Computed values

Os2ScO6 (C2/m, #12) by DFT (r2SCAN) (remark: the magnetic order is undecided) -> largest site-resolved magnetic moment 0.75 μB, μ0M 0.00 T, lowest energy among non-FM spin configurations, referenced to FM -3 meV per magnetic atom
Zn3Rb2SiP4 (C222, #21) by DFT (r2SCAN) -> density 3.83 g/cm^3, energy above the lowest-energy combination of other phases 17 meV atom⁻¹, atomisation energy per atom 2.89 eV per atom
RuZnBaO5 (P-1, #2) by DFT (r2SCAN) -> density 6.10 g/cm^3, atomisation energy per atom 4.69 eV per atom, N(EF) 0.20 per eV per atom
CuSr2F6 (I4/mmm, #139) by DFT (r2SCAN) -> cell volume per atom 13.4 A^3/atom; vs measured: CuSr2F6 (Cmce): volume 14.88 Å³/atom (diffraction)
Na2RuNbO6 (P21/c) by DFT (r2SCAN) -> cell volume per atom 11.3 A^3/atom
MnGa2Se4 (I-4) by DFT (r2SCAN) -> largest site-resolved magnetic moment 4.30 μB, μ0M 0.00 T; vs measured: ordered moment 4.8 μB (for Mn, neutron powder diffraction at 4.2 and 3 K)
TiNiLi2O4 (I-4m2, #119) by r2SCAN+U -> ΔEf -2.42 eV per atom
Fe2VO5 (P-1) by r2SCAN+rVV10 -> density 4.99 g/cm^3, energy above the lowest-energy combination of other phases 31 meV atom⁻¹, atomisation energy per atom 5.69 eV per atom, N(EF) 0.16 per eV per atom
SnPtLi2 (F-43m, #216) by DFT (r2SCAN) -> ΔEf -0.69 eV per atom
TiFeLiO4 (Imma, #74) by r2SCAN+rVV10 -> density 3.98 g/cm^3, energy above the lowest-energy combination of other phases 58 meV atom⁻¹, atomisation energy per atom 5.80 eV per atom
FeMn3Hf2 (P63/mmc, #194) by DFT (r2SCAN) -> largest site-resolved magnetic moment 2.94 μB, μ0M 0.53 T, magnitude of the spin polarization at the Fermi level 1 %, lowest energy among non-FM spin configurations, referenced to FM -84 meV per magnetic atom
MgRb2SiO4 (Pc, #7) by DFT-PBE -> ΔEf -2.40 eV per atom
BiMg4KAs2 (R-3m, #166) by r2SCAN+rVV10 -> net magnetization 0.00 μ_B/atom
Mg2RhAu (Fm-3m) by DFT (r2SCAN) -> cell volume per atom 15.8 A^3/atom
FeNF3 (P4/mmm, #123) by r2SCAN+U -> density 3.46 g/cm^3, energy above the lowest-energy combination of other phases 137 meV atom⁻¹
Zn14Co3Y2 (R-3m, #166) by DFT (r2SCAN) -> ΔEf -0.24 eV per atom